- Fe4Ni5Zn (Pmmm): DFT (r2SCAN) energy of the cheapest swap of two unlike atoms 0.23 eV
- AgPtPS2 (Cmc21): DFT (r2SCAN) (remark: no self-trapped carrier was found) hole self-trapping energy 0.00 eV
- Be8AlSn7As16 (I-4): r²SCANh computed band gap 0.00 eV
- Sc2MnNi3 (P63/mmc): DFT (r2SCAN) formation energy -0.43 eV/atom
- Er(OH)Se (P21/m): r²SCAN+rVV10 (remark: 4f moments left out) net magnetic moment 0.00 μB/atom
- Bi2MgO4 (C2/m): DFT (r2SCAN) shear modulus 35 GPa, Young's modulus 87 GPa
- Na2BeSiO4 (P21/c): DFT (r2SCAN) net magnetic moment 0.00 μB/atom
- Al7W8ReO32 (P1): r²SCAN+U shear modulus 120 GPa, Young's modulus 308 GPa
- Na2OsO5 (P21/c): DFT (r2SCAN) formation energy -1.41 eV/atom
- TmFe2B2 (I4/mmm), (103) surface: DFT (r2SCAN) work function 3.36 eV
- Fe2Pt3Al(1 0 3) surface (P4/mmm): DFT (r2SCAN) work function 4.86 eV
- Ti2AuBe2(2 1 1) surface (P4/mbm): DFT (PBEsol) work function 4.24 eV
- 1T'-TaTe2 (C2/m): r²SCAN+D4 shear modulus 24 GPa, Young's modulus 59 GPa
- AgAlP2Se6 (C2): r²SCAN+rVV10 computed band gap 1.46 eV; vs observed: AgAlP2Se6 (monoclinic): band gap 2.42 eV
- Ba2MnTiO5 (Ima2): r²SCAN+U density 5.75 g/cm³, energy above competing phases 44 meV/atom
- NiAs-type rhodium monotelluride: r²SCAN+rVV10 bulk modulus 141 GPa
- TaCo2Al5 (I4/mmm): DFT (r2SCAN) formation energy -0.43 eV/atom
- zinc borate phosphate (Pna21): G0W0 with the Bethe-Salpeter equation (from r²SCAN) (remark: estimated for the indirect exciton, with the direct one at 5.89 eV) computed optical gap by G0W0 and the Bethe-Salpeter equation 5.67 eV
- Al2GeSe (I-42d): HSE06+D3 formation energy -0.37 eV/atom
- K2NaAlAs2(0 1 0) surface (Ibam): RPBE (remark: relaxed again to a volume 11% larger than its try's) adsorption energy of C by RPBE 4.79 eV
- PtAgBi2 (P-3m1): r²SCAN+rVV10 volume 24.1 Å³/atom
- LaY3O6 (Ia-3): r²SCAN+rVV10 volume 15.6 Å³/atom
- α-Zr2O(PO4)2 (C2/m): DFT (r2SCAN) depth of the self-trapped electron's level 1.55 eV, electron self-trapping energy 0.58 eV, depth of the level of an electron self-trapped on Zr 1.55 eV
- cubic yttrium oxide (Ia-3): DFT (r2SCAN) shear modulus 66 GPa, Young's modulus 173 GPa; vs observed: shear modulus 65 GPa, Young's modulus 173 GPa